Calculations on trigonal Be2NOF5 [P3] with r2SCAN+rVV10 yield a volume of 12 Å^3/atom. With r2SCAN, we obtain for Ir3Ge2 [P-3m1] a volume of 15 Å^3/atom. With r2SCAN+U, we obtain for trigonal MgTiTeO6 [P312] a volume of 11 Å^3/atom. With HSE06, we obtain for orthorhombic MgZnS2 [Cmmm] a volume of 22 Å^3/atom. Calculations on tetragonal K5Se3 [I4/m] with r2SCAN+rVV10 yield a volume of 31 Å^3/atom. With r2SCAN+rVV10, we obtain for monoclinic Na4SnGeBr2Cl6 [Cm] a volume of 26 Å^3/atom. With r2SCAN+rVV10, we obtain for monoclinic Cs2MgSnTe4 [C2/c] a volume of 43 Å^3/atom. Calculations on rhombohedral MgTi2Ta2N5 [R-3m] with r2SCAN yield a volume of 10 Å^3/atom. Calculations on rhombohedral CsSbO3 [R-3] with HSE06 yield a volume of 22 Å^3/atom. Calculations on TiTaC2 [R-3m] with r2SCAN yield a volume of 11 Å^3/atom. With r2SCAN, we obtain for Ag2PdPtS4 [Pbam] a volume of 19 Å^3/atom. Calculations on tetragonal Li5Te4I [I4/mmm] with r2SCAN+rVV10 yield a volume of 24 Å^3/atom. Calculations on orthorhombic CsPb2I5 [Cmmm] with r2SCAN+rVV10 yield a volume of 47 Å^3/atom. Calculations on ZnB4N4 [P-6m2] with r2SCAN+rVV10 yield a volume of 10 Å^3/atom. Calculations on rhombohedral CsRb3Ba4Fe2Nb6O24 [R3m] with r2SCAN+U yield a volume of 14 Å^3/atom. With PBEsol, we obtain for tetragonal BeB2S4 [I-4] a volume of 14 Å^3/atom. With r2SCAN, we obtain for orthorhombic BaCaMgTe3 [Cmcm] a volume of 35 Å^3/atom. With r2SCAN, we obtain for TaMo2Sn [P42/mmc] a volume of 17 Å^3/atom. Calculations on cubic YHfN2 [Fd-3m] with r2SCAN yield a volume of 13 Å^3/atom. With r2SCAN, we obtain for Bi3S4Cl [P21/m] a volume of 33 Å^3/atom. With r2SCAN+rVV10, we obtain for Sr2PtAs2 [Cmc21] a volume of 25 Å^3/atom. With r2SCAN+U, we obtain for orthorhombic Li2FeRhO4 [Imma] a volume of 9 Å^3/atom. Calculations on rhombohedral Ti4Nb4C5N3 [R-3m] with r2SCAN yield a volume of 10 Å^3/atom. Calculations on CuMoO4 [C2/m] with r2SCAN+U yield a volume of 14 Å^3/atom. In the lab, CuMoO4 (P-1) shows a volume of 11.13 Å³/atom (diffraction). Calculations on rhombohedral K4ZnBi2 [R-3m] with HSE06+D3 yield a volume of 42 Å^3/atom. In experiments on K4ZnBi2 (C2221), the volume is 40.82 Å³/atom (293 K, diffraction). Calculations on tetragonal CaNd2Te4 [I-42d] with r2SCAN+rVV10 yield a volume of 31 Å^3/atom. With r2SCAN, we obtain for hexagonal CoAu3 [P-6m2] a volume of 16 Å^3/atom. Calculations on BiAl2Se4 [P4/nnc] with r2SCAN+rVV10 yield a volume of 27 Å^3/atom. With r2SCAN, we obtain for ScZr3Ru4 [Im-3m] a volume of 17 Å^3/atom. With r2SCAN, we obtain for SrGaSn [P63/mmc] a volume of 28 Å^3/atom. When it is measured, the volume is 27.91 Å³/atom (diffraction). Calculations on orthorhombic KCuO2 [Cmcm] with r2SCAN+U yield a volume of 17 Å^3/atom. Experiment gives it a volume of 17.33 Å³/atom (diffraction). Calculations on GeSi8 [P21/m] with HSE06 yield a volume of 21 Å^3/atom.